Crystal	Symmetry	System	Method	net magnetic moment μ [μB per atom]	lab value
Sr2FeO4	I4/mmm	(001) surface, 6.2 Å film	DFT-PBE	0.48	-
Fe3Ge(111)	Pm-3m	4.2 Å film	DFT-r2SCAN	2.05	-
MgCuZnO3(11-20)	P3m1	9.6 Å film	DFT-r2SCAN	0.17	-
CrNbS2Se2	P2/m	sheet, 1 layer	DFT-PBE	0.44	-
Rh3Co2Ni	R32	-	WC	1.05	-
CoNiAl2(110)	P4/mmm	4.1 Å film	DFT (LDA)	0.00	-
triiron silicide(110)	Fm-3m	5.9 Å film	WC	1.56	-
FeNi2	I4/mmm	-	DFT-PBE	1.28	FeNi2 (alloy, Fm-3m): saturation moment per atom = 1.444 μB (2 K, SQUID)
vanadium dioxide(B)	C2/m	(001) slab, 6.2 Å film	revPBE	0.33	-
fcc cobalt	-	-	optB88-vdW	1.60	saturation moment per atom = 1.753 μB (fcc, 0 K)
FeCoNi2(110)	Pmmm	6.0 Å film	PW91	1.47	-
FeNi2ZnAl2	Pm	-	DFT-PBEsol	0.06	-